When AuCr2FeO4 (C2/m) is calculated with AM05, the density of states within about 0.2 eV of the Fermi energy is 0.479 states/eV per atom, the spin polarization near the Fermi level is -96.77 % and the maximum atom-resolved spin moment is 3.046 Bohr magnetons.

When Ge3Si7 (R3m) is calculated with GGA-PBE, the E_f is 0.02 eV per atom.

When an isolated sheet of TlI is calculated with GGA-PBE, the calculated minimum direct band gap is 2.720 eV.

When an isolated sheet of WAsBr is calculated with rev-vdW-DF2 (remark: doubtful), the density of states within about 0.2 eV of the Fermi energy is 0.272 states/eV per atom.

We ran PBE0 on In2AsSb (R3m) and found that its calculated VBM–CBM gap is 0.27 eV. Experiment gives InAs0.50Sb0.50 (alloy, zinc blende, F-43m) a band gap of 0.11 eV (film, 5 K, magneto-infrared transmission).

When RuNi2Ge (Fm-3m) is calculated with SevenNet-l3i5 (machine-learned potential) (remark: without LO-TO splitting), the highest phonon wavenumber at q = 0 (without LO–TO splitting) is 166 1/cm.

When Cs2ZnBr4 (Pnma) is calculated with HSE06@PBE, the calculated VBM–CBM gap is 5.06 eV.

When InGa4PSb4 (R3m) is calculated with PET-OMat-S (machine-learned potential), the E_f is -0.11 eV per atom.